Computed values

CdMnSe2 (space group Pm) / LDA / CBM effective mass 0.15 m_e
KNbO3 (space group P4mm) / WC (remark: doubtful: it includes the strain energy of another functional's geometry) / formation energy from the elements -2.61 eV atom⁻¹; vs measured: KNbO3 (orthorhombic perovskite, Amm2): formation enthalpy -2.769 eV/atom (powder, 298 K, oxide melt solution calorimetry with thermochemical cycle)
Co4C2AsCl (space group P-6m2), at p = 2 GPa / PBEsol / V/N 10.5 A^3/atom
CuCrTiTe4 (space group Ima2) / BLYP / magnetic moment per atom 0.43 μ_B/atom
SiGeO4 (space group I41md), -2% uniaxial strain along [001] / HSE06@PBE / calculated band-gap energy 5.26 eV
RbAlSiO4 (space group P63), -3% uniaxial strain along [11-20] / PET-OMAD-S+D3(BJ) (machine-learned potential) / ΔE vs. the undeformed cell 3.449 meV/atom / stress along the uniaxial loading direction (positive for tension) -2.354 GPa
zinc-blende LiI (space group F-43m) / PBEsol (remark: without LO-TO splitting) / highest-frequency Γ mode without LO–TO splitting 270 cm⁻¹; vs measured: LiI (Fm-3m): highest zone-centre phonon 144 cm⁻¹ (film, far-infrared transmission)
CoPt2Ni (space group P3m1), (0001) biaxial strain, ε = -3% / PBEsol / V/N 12.6 A^3/atom